Calculated properties

PW91 run on GeTe in No. 194, (101̄0) slab, film 11.0 angstroms in thickness (remark: doubtful) finished: N(E) within ~0.2 eV of EF = 0.250 states/eV per atom
GGA-PBEsol run on AlTlSSe in No. 160, neutral antisite Al on the Se sublattice (Al_{Se}), 28-atom supercell, elemental reference states finished: E_f = 3.05 eV
optB86b-vdW run on MoSSe in No. 187, Cl dopant on a Se site (Cl_{Se}), site fraction 1/8 (remark: doubtful) finished: total spin magnetic moment of the cell = 0.000 μB, highest spin moment of any atom = 0.000 μB
GGA-PBE run on příbramite (CuSbSe₂), (010) slab, film 10.1 angstroms in thickness finished: VBM depth below vacuum = 4.93 eV [experiment: CuSbSe2 (Pnma): ionisation energy = 4.88 eV (hydrazine solution-processed film)]
GGA-PBEsol run on ZrHf₂Se₆, atomically thin sheet finished: electron affinity χ = 5.10 eV
rVV10 run on C in No. 69 finished: mean atomic volume = 9.0 Å³/atom [experiment: volume = 8.74 Å³/atom (diffraction)]
r²SCAN run on PtCuAl4 in P4/mmm, (101) surface, 6.7 Å film finished: work function Φ = 4.29 eV
r2SCAN+D3(BJ)-ATM run on Al₆MoTi in No. 12, (010) slab, film 3.8 angstroms in thickness finished: N(E) within ~0.2 eV of EF = 0.974 states/eV per atom